Calculated properties

With r2SCAN, we obtain for the (110) surface of Zr2Pt2GaSb (I-42d) (4.4 Å film) a surface energy σ of 1.74 J m-2.
With PBEsol, we obtain for a neutral missing phosphorus atom (v_{P}) (site 2 of 3) in As3Nb8P5 (Cmm2) (32-atom host supercell) a DOS within ~0.4 eV of EF of 0.396 states/eV per atom.
Calculations on the (100) facet of GaPd2SiSr (P4/nmm) (8.6 Å slab) with LDA (remark: doubtful: it includes the strain energy of another functional's geometry) yield a surface energy σ of 1.16 J m-2.
Calculations on germanium-site silicon (Si_{Ge}) in CoGe2Ni5 (Pbam) (substitution level 1/8) with LDA (remark: doubtful: it includes the strain energy of another functional's geometry) yield a substitution energy E_sub of -0.99 eV.
With WC, we obtain for a neutral Y-on-Te antisite (next to 4 Sr and 2 Y) in Sr4YTe5 (I4/m) (30-atom cell, from the pure elements) (remark: doubtful: it includes the strain energy of another functional's geometry) a formation energy of 6.98 eV.
With MACE-MPA-0+D3(BJ) (machine-learned potential), we obtain for oxygen-site germanium (Ge_{O}) (2-fold site) in CuO3Si (Pmma) (substitution level 1/24) (remark: not the ground state; doubtful: it relaxed to a cell whose proportions differ from the given one's by over 8%) a substitution energy E_sub of 5.95 eV.
With SevenNet-l3i5 (machine-learned potential), we obtain for Al2BaGe2 (I4/mmm) (remark: doubtful: it relaxed to a cell whose proportions differ from the given one's by over 8%) a ΔHf of -0.41 eV atom⁻¹.
Calculations on Sn substituting for Ga (10-fold site) in La3Ga3Al8 (Immm) (1 in 9) with LDA yield a DOS within ~0.4 eV of EF of 0.359 states/eV per atom.
Calculations on Cu2La3Zn (P4/mmm) with HSE06 yield a calculated bandgap of 0.00 eV.
Calculations on Ag3NaSe4Zr (P-43m) with BLYP yield a ΔHf of -0.83 eV atom⁻¹.
With HSE06, we obtain for the (001) facet of O2Si (P21/c) (4.1 Å slab) a calculated min. direct gap of 7.382 eV. In experiments on bulk O2Si (P42/mnm), the optical gap is 8.75 eV (single crystal, 290 K, optical absorption threshold).
With PBEsol, we obtain for MgCd2SSe2 (Cmc21) a lowest q = 0 optical phonon frequency ν_opt (minus sign if imaginary) of 39.18 cm^-1.